orthorhombic Au$_{2}$PbPSb (Amm2) by r2SCAN meta-GGA (remark: doubtful: it includes the strain energy of another functional's geometry) -> formation energy 0.00 eV per atom
monoclinic Sc$_{2}$InN$_{3}$ (C2/m) by PET-OMAD-S (machine-learned potential) -> volume 11.6 Å³ per atom
rhombohedral HgCdC$_{2}$O$_{6}$ (R$\bar{3}$), same cell size and shape as HgZnC$_{2}$O$_{6}$ by DFT (PBE) -> mean distance to the nearest neighbour 1.487 Å, mean distance from the Cd site to its 6 nearest neighbours 2.239 Å
wurtzite ZnO (P63mc) by DFT-LDA -> volume 11.4 Å³ per atom; vs experiment: volume 11.90 Å³/atom (293 K, diffraction)